1. MgSnF6 [R-3], Bi substituting for Sn, 1 in 4: LAK (remark: doubtful: it includes the strain energy of another functional's geometry) substitution energy E_sub 3.7 eV
2. rhombohedral bismuth iron oxide, B-on-Fe substitution, 1 in every 8 substituted: TASK total spin moment ms of the cell 5 Bohr magnetons, maximum atom-resolved spin moment 4.136 Bohr magnetons
3. Cu2Fe4Ni5Pt [I4/mmm]: r2SCAN meta-GGA (remark: doubtful: it includes the strain energy of another functional's geometry) formation energy referenced to the P4/mmm phases of Fe2Ni3Cu and Fe2Pt3Cu 1.894 meV per atom
4. D022 NbPd3 [I4/mmm], Zn-on-Pd substitution (site 2 of 2), 1 in every 27 substituted: r2SCAN-L D(E) averaged from about 0.4 eV below to about 0.4 eV above EF 0.541 states/eV per atom
5. Ga5AlPSb5 [P1], Sn substituting for Sb (site 5 of 5), 1 in 10: HSE06 hybrid DFT (remark: doubtful: it includes the strain energy of another functional's geometry) substitution energy E_sub 1.3 eV
6. Ge2Te [P21/m]: rVV10 D(E) averaged from about 0.4 eV below to about 0.4 eV above EF 0.209 states/eV per atom, Hill shear modulus 18.38 GPa, aggregate Young's modulus Y (VRH) 47.18 GPa, νH 0.284
7. Al2C2MoNb3 [P3m1]: DFT (PBEsol) wavenumber of the lowest-lying optical phonon at the Brillouin zone centre (negative if imaginary) 83.99 cm⁻¹
8. Eu [P63/mmc], (10-10) surface, 9.9 Å film: r2SCAN meta-GGA D(E) averaged from about 0.2 eV below to about 0.2 eV above EF 1.645 states/eV per atom, spin polarization P close to the Fermi level 36.89 %, maximum atom-resolved spin moment 6.830 Bohr magnetons
9. YTi2Ga2 [I4/mmm], (100) surface, 4.0 Å film: HISS (remark: doubtful) work function 3.7 eV
10. Pd2S2Y7 [Imm2]: r2SCAN meta-GGA calculated band gap 0.0 eV
11. Na2S3SbScSe [Pm]: DFT (PBEsol) hole effective mass (harmonic mean over directions) 0.364 m_0, Hill shear modulus 30.05 GPa, aggregate Young's modulus Y (VRH) 74.63 GPa, largest normal-mode wavenumber at the simulation cell's Brillouin-zone center 288.1 cm⁻¹, formation energy referenced to the P2/m phases of Na2ScSbSe4 and Na2ScSbS4 6.404 meV per atom, νH 0.242
12. (010) Ag2GeSr2 surface [C2/c], 8.9 Å thick film: HSEsol work function 2.9 eV
13. (0001) Au3V surface [P63/mmc], 4.6 Å thick film: DFT (PBEsol) (remark: not the ground state) work function 4.9 eV
14. CuFe2Ti2Zr [I4mm]: AM05 D(E) averaged from about 0.4 eV below to about 0.4 eV above EF 0.820 states/eV per atom
15. MgCrIn5 [P4/mmm], Cu substituting for Cr, 1 in 4: DFT-LDA D(E) averaged from about 0.4 eV below to about 0.4 eV above EF 0.449 states/eV per atom, spin polarization P close to the Fermi level -2.34 %, total spin moment ms of the cell 3.365 Bohr magnetons, maximum atom-resolved spin moment 3.119 Bohr magnetons
16. (010) dithallium triselenide surface [C2/c], 12.6 Å thick film: WC ionization potential 4.5 eV
17. Ba2FeO6Sr [I4/m]: vdW-DF-cx+SOC magnetization M 0.4 μ_B/atom
18. BaCaZnBi2 [Cmc21], (100) surface, 4.8 Å film: DFT-LDA electron affinity 1.9 eV
19. H6Mg2Sr [P4/mmm], neutral Sr vacancy, 72 atoms per supercell: TASK calculated widest gap in the density of states around EF 4.928 eV, calculated energy gap between occupied and unoccupied states 0.000 eV
20. In5Al3As2Sb6 [Pm], Te substituting for Sb (site 1 of 6), 1 in 12: HSE06 hybrid DFT (remark: doubtful) substitution energy E_sub 0.4 eV
21. Ga4Pd8Y [C2/m], In-on-Ga substitution, 1 in every 8 substituted: r2SCAN meta-GGA a-axis length 10.29 Å, lattice constant b 8.822 Å, lattice parameter c 5.360 Å, mean dopant–neighbour distance over the 10 closest atoms 2.714 Å, relative change in volume per atom 1.907 %
22. CaClFeO2 [C2/m]: r2SCAN meta-GGA volume per atom 16 Å³/atom [lab value: volume 16.21 Å³/atom (diffraction)]
23. ScIn2AlN4 [I-4], (100) surface, 12.0 Å film: r2SCAN+D3(BJ) surface energy σ 3.2 J m⁻²
24. AlZnZr2 [I4/mmm], Ga-on-Al substitution, 1 in every 8 substituted: HSE06 hybrid DFT substitution energy E_sub -0.3 eV